With r2SCAN, we obtain for NbW2MoSi8 (space group Cmmm) (+1.5% biaxial strain parallel to (100)) a volume per atom of 14.0 Å³ per atom.

Calculations on NbRh (space group Pmma) (+2% uniaxial strain parallel to [010]) with CHGNet 0.3.0 (machine-learned potential) yield a volume per atom of 16.2 Å³ per atom. Measurements on unstrained NbRh (Pmma) find a volume of 15.25 Å³/atom (diffraction).